First-principles data

Calculations on Cs2Na2Tc2O3(PO4)2 in R32 with HSE06 yield a calculated least direct gap of 3.10 eV, a density of 4.09 g/cm³ and an energy above competing phases of 42 meV/atom.

Calculations on cubic magnesium selenide MgSe in #220 with HSE06 yield a calculated least direct gap of 2.98 eV and a calculated band gap with spin-orbit coupling of 2.89 eV. Experiment gives MgSe (zinc blende, F-43m) a band gap of 4.05 eV (300 K).

With r²SCAN+rVV10, we obtain for rhombohedral Ni3GeS5 in #166 a calculated least direct gap of 0.08 eV.

With r²SCAN+U, we obtain for orthorhombic ruthenium vanadium oxide RuV2O6 in #58 a calculated least direct gap of 0.24 eV.

With HSE06, we obtain for orthorhombic MgAlNbWN4 in #57 a calculated least direct gap of 1.92 eV.

Calculations on tetragonal zinc gallium molybdenum oxide Zn2Ga3MoO8 in #95 with HSE06 yield a calculated least direct gap of 2.03 eV, a density of 6.28 g/cm³ and an energy above competing phases of 25 meV/atom.

With HSE06, we obtain for monoclinic ZrO2 in P21/c a calculated least direct gap of 5.26 eV. Experiment gives it a smallest direct gap of 5.3 eV (monoclinic, electron energy loss spectroscopy).

With HSE06, we obtain for Gd2SiO5 in P21/c a calculated least direct gap of 6.60 eV and a calculated band gap with spin-orbit coupling of 6.38 eV. When it is measured, the band gap is 5.95 eV (monoclinic, single crystal).

Calculations on monoclinic GeNb2O7 in #15 with r²SCAN+rVV10 yield a calculated least direct gap of 3.13 eV.

With HSE06, we obtain for tetragonal Be(SCN)2 in #115 a calculated least direct gap of 2.90 eV.

With HSE06, we obtain for orthorhombic bismuth indium oxide BiInO3 in #62 a calculated least direct gap of 3.82 eV.

With HSE06+D3, we obtain for tetragonal PtGa2SiS6 in #84 a calculated least direct gap of 2.18 eV and a density of 4.70 g/cm³.

Calculations on K2Na2CdP2 in R-3m with HSE06 yield a calculated least direct gap of 1.62 eV and a calculated band gap with spin-orbit coupling of 1.28 eV.

With HSE06, we obtain for hexagonal magnesium manganese telluride MgMn2Te3 in #193 a calculated least direct gap of 1.46 eV and a calculated band gap with spin-orbit coupling of 1.07 eV.

Calculations on rhombohedral strontium yttrium antimonide Sr3YSb3 in #161 (spin-paired calculation) with r²SCAN yield a calculated least direct gap of 1.12 eV.

Calculations on Li9Fe6V(PO4)8 in Pm with HSE06 yield a calculated least direct gap of 2.17 eV, a density of 3.48 g/cm³ and an energy above competing phases of 7 meV/atom.

Calculations on luzonite-type InGa3P4 with HSE06 yield a calculated least direct gap of 2.05 eV.

With HSE06, we obtain for tetragonal silver manganese tin telluride Ag2MnSnTe4 in #121 a calculated least direct gap of 0.77 eV.

Calculations on Mn2O3 in C2/c with r²SCAN+U yield a calculated least direct gap of 1.15 eV. In experiments on Mn2O3 (ζ, perovskite, P-1), the band gap is 0.45 eV (direct).

Calculations on orthorhombic barium iridium oxide Ba3IrO5 in #62 with r²SCAN yield a calculated least direct gap of 0.31 eV.

With r²SCAN+U, we obtain for monoclinic LiCrB2O4F2 in #15 a calculated least direct gap of 3.64 eV.

With r²SCAN+rVV10, we obtain for monoclinic SnOS in #6 a calculated least direct gap of 1.51 eV.

Calculations on rhombohedral Li6Mn2ON2S in #160 with HSE06 yield a calculated least direct gap of 1.84 eV.

Calculations on monoclinic calcium ruthenium oxide Ca2RuO5 in #14 with r²SCAN yield a calculated least direct gap of 1.28 eV.